1. orthorhombic Cd<sub>3</sub>BeO<sub>4</sub> (Pmn2<sub>1</sub>, No. 31), Cu<sub>Cd</sub> defect: r²SCAN, against HSE06's band edges donor ionization energy 0.90 eV, distance of the deepest charge transition level from the closer band edge 0.90 eV
2. tetragonal Sn<sub>2</sub>MoO<sub>6</sub> (P4<sub>2</sub>/mnm, No. 136): DFT-HSE06 maximum magnetic moment on an individual atom 1.09 μ_B, magnetization 0.00 T, ferromagnetic stabilization energy relative to the lowest competing magnetic order -10 meV per magnetic atom
3. AuSn2 (Pbca): DFT-r2SCAN shear elastic modulus 25 GPa, modulus of elasticity 66 GPa; vs experimental value: Young's modulus 103 GPa (nanoindentation)
4. (110)-oriented cubic Ta<sub>3</sub>Al<sub>2</sub>C surface (P4<sub>1</sub>32, No. 213): DFT-r2SCAN (remark: on (110), next to Al and Ta) E<sub>ads</sub>(dissociated H<sub>2</sub>, adjacent fragments, r2SCAN) -1.76 eV
5. melilite-type Ca<sub>2</sub>ZnSi<sub>2</sub>O<sub>7</sub>: DFT-r2SCAN calculated band gap 4.74 eV
6. (10-10)-oriented hexagonal Hf<sub>6</sub>CoAl<sub>2</sub> surface (P-62m, No. 189), no spin: DFT-r2SCAN work function Φ 4.14 eV
7. tetragonal LaAuSb<sub>2</sub> (P4/nmm, No. 129): DFT-r2SCAN density 9.07 g/cm^3, cohesive energy 3.98 eV per atom, DOS at E<sub>F</sub> 0.24 per eV per atom
8. monoclinic TiTa<sub>2</sub>C<sub>2</sub> (C2/c, No. 15), Cu<sub>i</sub> defect: DFT-r2SCAN E<sub>b</sub> of one added Cu atom -2.29 eV, partial atomic volume of a single added Cu atom 12.6 Å³, net cell magnetic moment change ΔM for one added Cu atom 0.00 μ_B
9. Li2CoW2O8 (P-1): r²SCAN+U E<sub>f</sub>(V_O) at the surface 4.51 eV
10. monoclinic Y<sub>6</sub>GaSe<sub>5</sub> (C2/m, No. 12): r²SCANh calculated band gap 0.00 eV
11. (100)-oriented orthorhombic Mn<sub>5</sub>Co<sub>3</sub> surface (Cmmm, No. 65): DFT-r2SCAN surface formation energy 2.31 J/m^2
12. LiRh2Sb (Fm-3m): r²SCAN+rVV10 cell volume per atom 14.3 Å^3/atom
13. tetragonal Y<sub>5</sub>Co<sub>2</sub>Au (I4/mcm, No. 140): DFT-r2SCAN E<sub>form</sub> -0.29 eV per atom
14. (151)-oriented orthorhombic Ta<sub>3</sub>WRu surface (Cmcm, No. 63): DFT-r2SCAN work function Φ 4.73 eV
15. Hg3Zn2TeS4 (Imm2): r²SCAN+rVV10 density 6.78 g/cm^3, ΔE vs. competing phases 69 meV/atom, cohesive energy 2.49 eV per atom
16. (10-1)-oriented monoclinic NaZnGe surface (P2<sub>1</sub>/c, No. 14): DFT-r2SCAN surface formation energy 0.50 J/m^2